DFT results

* In2GaPSb2 in I-4m2: r²SCAN lattice parameter along the a axis 4.378 Å, unit cell dimension c 18.65 Å, mass density 5.332 g/cm³, mean nearest-neighbour distance 2.632 Å
* PtNiCu6 in P4/mmm: HSE enthalpy of formation -0.06 eV atom⁻¹
* Pt4Ag3 intermetallic in I4/mmm: r²SCAN minimum optical phonon frequency ω_min at the Γ point (imaginary modes negative) 35.75 cm⁻¹
* TiO2 (titanium oxide) in C2/m: r²SCAN static relative permittivity 53.2; vs expt.: TiO2 (phase not stated): static permittivity = 87 (ceramic, at about 10 MHz, commercial substrate)
* ZrAuAl intermetallic in P-6m2: GGA-PBEsol minimum optical phonon frequency ω_min at the Γ point (imaginary modes negative) 93.93 cm⁻¹
* MgBeHg2Te4 (magnesium beryllium mercury telluride) in I-42m: r²SCAN+SOC cell volume per atom 31.2 Å3/atom
* Y4AgZn intermetallic in P4/mmm: GGA-PBEsol average DOS within approximately ±0.2 eV of the Fermi level 1.422 states/eV per atom, shear modulus (VRH average) 27.93 GPa, modulus of elasticity (Hill average) 71.62 GPa, elastic stiffness coefficient c11 79.44 GPa, elastic stiffness coefficient c12 43.13 GPa, elastic stiffness coefficient c13 41.90 GPa
* Ni2Cu3Al3 intermetallic in P-62m: EAM (force field) minimum optical phonon frequency ω_min at the Γ point (imaginary modes negative) 56.13 cm⁻¹
* In2Al2PBi3 in P-4m2: HSE computed electronic band gap 0.00 eV
* Bi2CuO4 (bismuth copper oxide) in P4/ncc: GGA-PBEsol (remark: not the ground state; without LO-TO splitting) highest phonon wavenumber at q = 0 (without LO–TO splitting) 548 cm⁻¹; vs expt.: Bi2CuO4 (P4/ncc): highest zone-centre phonon = 589 cm⁻¹ (film, 700 nm, 295 K, Raman)
* ordered TiS1.5Te0.5 in P3m1: rVV10 compression modulus 37 GPa
* RhCuTe4 (rhodium copper telluride) in P2/m: SevenNet-l3i5 (machine-learned potential) enthalpy of formation -0.25 eV atom⁻¹
* La2In2SiGe3 in P3m1: GGA-PBEsol compression modulus 67 GPa
* Rb2ScGaBr6 in R-3: PET-OMAD-S (machine-learned potential) (remark: without LO-TO splitting) highest phonon wavenumber at q = 0 (without LO–TO splitting) 225 cm⁻¹
* HgGaAlTe2SSe in P1: r²SCAN (remark: doubtful) mean clamped-ion dielectric constant 7.771, n_avg (long-wavelength limit, mean over directions) 2.788
* NaBaSrO6I in F-43m: r²SCANh+SOC computed electronic band gap 4.43 eV
* Sn2Zn2Se3Te in C2: GGA-PBEsol minimum optical phonon frequency ω_min at the Γ point (imaginary modes negative) 50.58 cm⁻¹
* Ti3RhMnCo intermetallic in I4/mmm: MACE-MPA-0 (machine-learned potential) compression modulus 168 GPa
* VAl intermetallic in Cmmm: HSE average DOS within approximately ±0.4 eV of the Fermi level 0.468 states/eV per atom
* CuCdAlS3 in Cm, +1% biaxial strain in the (001) plane: MACE-MPA-0 (machine-learned potential) minimum optical phonon frequency ω_min at the Γ point (imaginary modes negative) 59.18 cm⁻¹
* ScZrRuIr in F-43m: DFT-LDA (remark: without LO-TO splitting) highest phonon wavenumber at q = 0 (without LO–TO splitting) 266 cm⁻¹
* BaAuZn3 in I4mm: HSE (remark: doubtful: it relaxed to a cell whose proportions differ from the given one's by over 8%) computed electronic band gap 0.00 eV
* PbGe9 (lead germanide) in I-4m2: HSE enthalpy of formation 0.09 eV atom⁻¹
* MgCu2SnTeSe3 in Cm: MACE-MPA-0 (machine-learned potential) enthalpy of formation -0.47 eV atom⁻¹